{"compound": "Ti₄Co₃IrP₄", "space_group": "P4̄3m", "system": "fixed Ti₄Co₃IrAs₄ cell", "method": "hybrid DFT (HSE06)", "computed bandgap energy [eV]": 1.45}
{"compound": "SrMg5Te6", "space_group": "C2/m", "method": "DFT-PBEsol", "computed bandgap energy [eV]": 0.90}
{"compound": "Ca₈Ni₃Pt", "space_group": "Pm", "system": "uniaxial [001] strain of -2.4%", "method": "DFT-PBEsol", "computed bandgap energy [eV]": 0.00}
{"compound": "ordered Mg₀.₂Hg₀.₄Zn₀.₄S", "space_group": "C222₁", "method": "revPBE0", "computed bandgap energy [eV]": 2.47}
{"compound": "MgGeN₂", "space_group": "R3̄m", "system": "uniaxial [11̄00] strain of -0.5%", "method": "hybrid DFT (HSE06)", "computed bandgap energy [eV]": 3.85, "measured": "MgGeN2 (Pna21): band gap 4.28 eV (film, optical transmittance)"}
{"compound": "BaPtS₃", "space_group": "P6₃/mmc", "method": "PBE0", "computed bandgap energy [eV]": 2.27}
{"compound": "alpha-V₂O₅", "method": "hybrid DFT (HSE06)", "remark": "doubtful: it relaxed to a cell whose proportions differ from the given one's by over 8%", "computed bandgap energy [eV]": 3.65, "measured": "optical gap 2.11 eV (orthorhombic Pmmn, powder, 300 K, UV-vis diffuse reflectance)"}
{"compound": "pyrochlore Y₂V₂O₇", "system": "+2.25% (111) biaxial strain, out-of-plane dimension fixed", "method": "DFT-PBEsol", "computed bandgap energy [eV]": 0.00}
{"compound": "GaAl₂N₂As", "space_group": "P3m1", "system": "biaxially strained by -0.75% in the (101̄0) plane", "method": "hybrid DFT (HSE06)", "computed bandgap energy [eV]": 0.00}
{"compound": "CaPbCu₄O₆", "space_group": "Pmm2", "method": "hybrid DFT (HSE06)", "computed bandgap energy [eV]": 0.00}
{"compound": "Zr4SnC2Sb", "space_group": "P-6m2", "method": "DFT (LDA)", "computed bandgap energy [eV]": 0.00}
{"compound": "Ag2CdSiSeTe3", "space_group": "Aem2", "system": "Cm order with 42% unlike pairs", "method": "PBE0-1/3", "computed bandgap energy [eV]": 2.19}
{"compound": "ordered Hg₀.₇₅Zn₀.₂₅S₀.₂₅Te₀.₇₅", "space_group": "R3m", "system": "shear strain of +5.4% between the [112̄0] and [0001] directions", "method": "evGW@r2SCAN", "remark": "doubtful: the cell may not be fully relaxed", "computed bandgap energy [eV]": 0.42}
{"compound": "S", "space_group": "C2/c", "system": "pressure: 6 GPa", "method": "rev-vdW-DF2", "computed bandgap energy [eV]": 1.42, "measured": "S (Fddd) at ambient pressure: band gap 2.5 eV"}
{"compound": "LiNbO₃", "space_group": "R3̄c", "system": "fixed LiUO₃ cell", "method": "hybrid DFT (HSE06)", "computed bandgap energy [eV]": 3.04, "measured": "unstrained LiNbO3 (R3c): band gap 4.0 eV (approximate)"}
{"compound": "C₁₄H₆Mn₂O₆", "space_group": "P1̄", "method": "DD-r2SCANH", "computed bandgap energy [eV]": 5.70}
{"compound": "HfPtNi₂Al₄", "space_group": "R3m", "method": "hybrid DFT (HSE06)", "computed bandgap energy [eV]": 0.00}
{"compound": "Fe₁₃Ge₃", "space_group": "Pm3̄m", "system": "biaxially strained by +0.75% in the (001) plane", "method": "hybrid DFT (HSE06)", "computed bandgap energy [eV]": 0.00}
{"compound": "Ag₂ZnSiSSe₃", "space_group": "Cm", "system": "biaxially strained by -2.4% in the (001) plane", "method": "evGW0@r2SCAN", "computed bandgap energy [eV]": 2.01}
{"compound": "In6GaP4As3", "space_group": "R3m", "method": "DFT-PBEsol", "remark": "doubtful: the gap is so narrow that the bands may be crossed or inverted", "computed bandgap energy [eV]": 0.02}
{"compound": "Sn₄ZnSeTe₄", "space_group": "R3m", "method": "hybrid DFT (HSE06)", "computed bandgap energy [eV]": 0.00}
{"compound": "Pb₂Lu₂O₅", "space_group": "P4/mmm", "system": "fixed Ba₂Lu₂O₅ cell", "method": "mBJ", "computed bandgap energy [eV]": 1.31}
{"compound": "HgBrI", "space_group": "Cmc2₁", "system": "pressure: 4 GPa", "method": "vdW-DF-C09", "computed bandgap energy [eV]": 1.14, "measured": "HgBrI (alloy, Cmc21) at ambient pressure: band gap 2.7 eV (approximate absorption edge from UV-vis diffuse reflectance)"}
{"compound": "Mg₂Sc₆N", "space_group": "Fm3̄m", "method": "DFT-PBEsol", "computed bandgap energy [eV]": 0.00}